| compound | space group | case | experiment | method | result |
|---|---|---|---|---|---|
| LaAlGe | P-6m2 | - | LaAlGe (I41md): volume 23.23 Å³/atom (diffraction) | PET-OMAD-S (machine-learned potential) | volume 22.9 Å³ per atom |
| orthorhombic Co-Ni-Fe-Cu compound CoNiFeCu | Pmm2 | - | - | DFT (PBEsol) | volume 10.8 Å³ per atom |
| cubic Ta-Zr-Al compound TaZrAl4 | F-43m | at the lattice parameters of HfZrAl4 | - | DFT (PBEsol) | power reflection coefficient at 589 nm 53.66 %; refractive index at a wavelength of 589 nm 4.042; k (589 nm) 3.078; refractive index at a wavelength of 193 nm 1.284; k (193 nm) 2.787 |
| tetragonal HfTiN2H2 | P4mm | - | - | DFT (r2SCAN) | volume 10.4 Å³ per atom |